| Crystal | Method | Mean atomic volume [Å³/atom] | expt. |
|---|---|---|---|
| ZB InAs | PBE+D3(BJ) | 29 | volume = 27.79 Å³/atom (diffraction) |